crystal	symmetry	case	functional	remark	result	experiment
MnP-type palladium monosilicide	-	-	r2SCAN	-	density of states within about 0.2 eV of the Fermi level 0.224 states/eV per atom	-
YScIn$_{2}$N$_{4}$	I$\bar{4}$m2, #119	-	PBEsol	-	lowest optical phonon at the zone centre (negative if imaginary) 132.2 cm⁻¹	-
BaCuSF	P4/nmm	-	HSE06+D3(BJ)	-	calculated band gap 2.74 eV	band gap = 3.2 eV (optical measurement)
Ni3CdP	Pm-3m	-	PBEsol	-	volume 14.1 Å³ per atom	-
KAg$_{3}$Br$_{4}$	Pm$\bar{3}$m, #221	-	PBEsol	-	mean electron effective mass 0.20 electron masses	-
LaRhSi$_{3}$	I4mm, #107	lattice fixed to that of LaRhGe$_{3}$	r2SCAN	-	density of states within about 0.2 eV of the Fermi level 0.349 states/eV per atom; Drude plasma energy (mean over directions) 3.962 eV; Drude plasma energy (in the basal plane) 3.992 eV; Drude plasma energy (along c) 3.903 eV; resistivity times mean free path, ρλ (mean over directions) 18.91 10⁻¹⁶ Ω m²; resistivity times mean free path, ρλ (in the basal plane) 19.15 10⁻¹⁶ Ω m²	-
CaAs2O6	P-31m	-	PBEsol	-	lowest optical phonon at the zone centre (negative if imaginary) 188.9 cm⁻¹; mean lattice thermal conductivity at 300 K 15.00 W/(m K); lattice thermal conductivity across the c axis at 300 K 19.16 W/(m K); lattice thermal conductivity along the c axis at 300 K 6.688 W/(m K); mean lattice thermal conductivity at 300 K with a single isotope of each element 15.12 W/(m K)	-
fcc Ca	Fm-3m	-	PET-MAD-S 1.6 (machine-learned potential)	-	volume 43.1 Å³ per atom	volume = 43.93 Å³/atom (298 K, diffraction)
wurtzite zinc telluride	P6$_{3}$mc, #186	-	PBEsol	-	shear modulus (Hill average) 23.71 GPa; Young's modulus (Hill average) 61.46 GPa; energy relative to the zinc blende structure 6.34 meV/atom; Poisson's ratio (Hill average) 0.296; longitudinal speed of sound in a polycrystal 3.778 km/s	ZnTe (F-43m): shear modulus = 23.5 GPa, Young's modulus = 61.3 GPa (bulk sample, nanoindentation), Poisson's ratio = 0.31, longitudinal speed of sound = 3.8 km/s (298 K)
YScN$_{2}$	P$\bar{4}$m2, #115	-	PBE0	-	calculated band gap 3.66 eV	-
fluorite-type AuGa$_{2}$	-	at 5 gigapascals	PBEsol	-	lattice constant a 5.985 Å; density 10.43 g/cm³; mean distance to the nearest neighbour 2.591 Å; shortest distance from Au to its first shell of neighbours 2.591 Å; longest distance from Au to its first shell of neighbours 2.591 Å; change in volume -4.890 %	AuGa2 (C1 (fluorite or antifluorite type), Fm-3m) at ambient pressure: a = 6.06 Å
rutile-type rhodium dioxide	-	-	vdW-DF-C09	-	volume 10.4 Å³ per atom	-
SnHfO$_{4}$	Cmmm, #65	lattice fixed to that of SnGeO$_{4}$	PBE	-	calculated band gap 3.36 eV	-
rock-salt hafnium nitride	-	at 12 gigapascals	PET-OMAD-S (machine-learned potential)	without LO-TO splitting	highest zone-center phonon frequency 552 cm⁻¹	-
cubic BAs	F-43m	at 5 GPa	GW (G₀W₀@PBEsol)	-	calculated band gap 1.72 eV	BAs (zincblende, F-43m) at ambient pressure: band gap = 1.82 eV
hcp rhenium	-	(0001) biaxial strain, ε = -1.2%	PBE	doubtful	mean Fermi velocity 5.361 10⁵ m/s	-